Simulation summary

crystal; space group; system; measured; theory; remark; result
Zr2TiN4; Fd-3m, No. 227; interstitial H atom (H_i); -; DFT-r2SCAN; may include the filling of a band; binding energy E_b of one inserted H atom -0.15 eV
CsBaSrLaMg8Al8N16; I-4, No. 82; -; -; DFT-r2SCAN; -; bulk modulus K 133 GPa
Ba3BN3; P4/mmm; neutral N vacancy; -; r2SCAN with the RPA's correction; -; RPA-corrected E_f(V_N) 1.74 eV
Ba4Be3SiO6N2; C2, No. 5; -; -; r2SCAN+rVV10; -; "rigidity modulus 38 GPa; Young's modulus 101 GPa"
(101)-oriented ZrSF2 surface; Pmma, No. 51; -; -; DFT-r2SCAN; -; specific surface energy 0.49 J/m²
(111)-oriented Cd6ZnSb2Te4 surface; C2/c, No. 15; -; -; r2SCAN+rVV10; may be polar; specific surface energy 0.44 J/m²
La5Th3Ti4N14; P4mm, No. 99; -; -; DFT-r2SCAN; -; ΔH_f -1.78 eV per atom
NaFeAs2O7; P-1, No. 2; -; -; r2SCAN+U; -; ΔH_f -1.63 eV per atom
CaV3O6; P42/nmc, No. 137; -; -; DFT-r2SCAN; -; ΔH_f -2.80 eV per atom
Zr3Ge2AsSeS2; P-4m2, No. 115; -; -; DFT-r2SCAN; -; atomic volume 18.5 Å3/atom
CuPb2Sn; I4/mcm, No. 140; -; -; DFT-r2SCAN; -; magnetization M 0.00 μB/atom
HgSn6As2; Fd-3m; -; -; the study of doping limits (r2SCAN, against HSE06's band edges); -; "p-type pinning energy relative to the VBM 0.70 eV; n-type doping limit below the conduction band minimum -0.28 eV"
CeIr3B; Cm; -; -; DFT-r2SCAN; -; atomic volume 15.4 Å3/atom
pararammelsbergite (nickel diarsenide); -; -; -; DFT-r2SCAN; -; E_form of the lowest-energy stoichiometric antisite pair 2.75 eV
YTaO4; I41/amd; (310) surface; -; DFT-r2SCAN; -; specific surface energy 0.85 J/m²
Li2Ti9N12; C2/m, No. 12; -; -; DFT-PBEsol; -; "density 4.47 g/cm^3; energy above the lowest-energy combination of other phases 127 meV atom⁻¹; N(E_F) 0.24 per eV per atom"
(110)-oriented Ba3Ga2O6 surface; I4/mmm, No. 139; -; -; DFT-r2SCAN; -; specific surface energy 0.65 J/m²
TiCuSi; Pnma, No. 62; -; -; DFT-r2SCAN; -; atomic volume 13.6 Å3/atom
xenotime yttrium phosphate; -; -; optical gap 8.55 eV (powder, 7 K, exciton peak in VUV luminescence excitation spectrum); DFT-HSE06; -; calculated E_g (direct) 8.04 eV
Hf5C3Bi2; I4/mmm; -; -; DFT-r2SCAN; -; ΔH_f -0.70 eV per atom
Li8Sr8Mg2Ga8Al13SiN31; P1, No. 1; -; -; DFT-r2SCAN; -; Young's modulus 203 GPa
Th2ScBi2Se; P-3m1, No. 164; -; -; r2SCAN+rVV10; -; "rigidity modulus 32 GPa; Young's modulus 85 GPa"
K4LiFeSi2O8; Pca21; -; -; DFT-r2SCAN; -; "largest atomic magnetic moment 3.69 μ_B; saturation magnetisation μ_0M_s 0.00 T; energy of the lowest non-ferromagnetic order relative to the ferromagnetic state -5 meV per magnetic atom"
Ta3Fe5Be2; P4/mbm; -; -; DFT-r2SCAN; -; magnetization M 0.08 μB/atom
ScHfRe3Al; R3m, No. 160; -; -; DFT-r2SCAN; -; atomic volume 17.0 Å3/atom
CoSi; Pnma; -; -; DFT-r2SCAN; -; magnetization M 0.00 μB/atom
TiWN2; R3m, No. 160; -; -; DFT-r2SCAN; -; magnetization M 0.00 μB/atom
Al8Sb2Te9; P21, No. 4; -; -; DFT-r2SCAN; -; atomic volume 31.8 Å3/atom
(0001)-oriented GeSbTe2I surface; P321, No. 150; -; -; r2SCAN+rVV10; -; IP 5.39 eV
MgScTi2CN3; R3m; -; -; DFT-r2SCAN; -; ΔH_f -1.48 eV per atom
Bi4In2S9; P-3c1, No. 165; -; -; r2SCAN+rVV10; -; ΔH_f -0.50 eV per atom
CaCdBe(SO4)F4; Amm2, No. 38; -; -; DFT-HSE06; -; calculated E_g (direct) 6.61 eV